r2SCAN meta-GGA gives RhTaO4 in No. 109 a low-frequency dielectric constant of 25.2.

r2SCAN+rVV10 gives CuAl2Ge2As5 in No. 5 a low-frequency dielectric constant of 15.1.

DFT (PBEsol) predicts that Na3SbS4 in I-43m has a low-frequency dielectric constant of 13.9.

r2SCAN meta-GGA gives CaPa2N4 in No. 63 a low-frequency dielectric constant of 38.9.

r2SCAN+rVV10 predicts that KNaZn2P2 in Pmma has a low-frequency dielectric constant of 12.5.

Experiment gives GaS (P63/mmc) a static permittivity of 8.63 (average over crystal directions). r2SCAN+rVV10 gives GaS in No. 12 a low-frequency dielectric constant of 8.9.

r2SCAN meta-GGA gives ZnHfF6 in No. 149 a low-frequency dielectric constant of 7.1.

r2SCAN+rVV10 gives AgAlI4 in No. 88 a low-frequency dielectric constant of 5.8.

Experimentally, PbSc0.5Ta0.5O3 (alloy) has a static permittivity of 2000 (ceramic, 313 K, at 1 kHz, under 4 V/um bias). r2SCAN meta-GGA gives Pb2ScTaO6 in No. 146 a low-frequency dielectric constant of 99.6.

HSE06 hybrid DFT predicts that CsClF2 in No. 166 has a low-frequency dielectric constant of 7.0.

In the lab, NaCl (halite, Fm-3m) shows a static permittivity of 5.9 (100 Hz to 10 MHz). r2SCAN+rVV10 predicts that B2 NaCl in Pm-3m has a low-frequency dielectric constant of 12.4.

r2SCAN+D4 predicts that ZnGeClF3 in No. 31 has a low-frequency dielectric constant of 18.6.

Experimentally, LaNbO4 (C2/c) has a static permittivity of 19.3 (ceramic, at microwave frequency). r2SCAN meta-GGA gives scheelite LaNbO4 a low-frequency dielectric constant of 16.8.

In the lab, GaPO4 (α, P3121) shows a static permittivity of 6.1 (single crystal, along a, 298 K). r2SCAN+rVV10 predicts that GaPO4 in No. 82 has a low-frequency dielectric constant of 4.5.

r2SCAN+rVV10 gives RbSbP2S6 in No. 4 a low-frequency dielectric constant of 18.5.

DFT (PBEsol) gives Be7SiN6 in No. 31 a low-frequency dielectric constant of 13.1.

r2SCAN meta-GGA gives RbLuZnF6 in No. 216 a low-frequency dielectric constant of 6.6.

r2SCAN+rVV10 predicts that K4CdAs2 in No. 166 has a low-frequency dielectric constant of 7.7.

r2SCAN meta-GGA predicts that RbBiHf2O6 in No. 146 has a low-frequency dielectric constant of 36.8.

When BaB2O4 (R3c) is measured, the static permittivity is 6.7 (single crystal, in the basal plane, low frequency). r2SCAN meta-GGA predicts that BaB2O4 in No. 167 has a low-frequency dielectric constant of 6.9.

r2SCAN meta-GGA gives Sr2ScAsS2 in No. 139 a low-frequency dielectric constant of 51.2.

r2SCAN meta-GGA predicts that Mg2WRe2O12 in No. 15 has a low-frequency dielectric constant of 4.5.

r2SCAN+rVV10 gives CsSeCN in Pnma a low-frequency dielectric constant of 5.1.

r2SCAN+D4 predicts that Ta2O3Cl4 in No. 12 has a low-frequency dielectric constant of 25.1.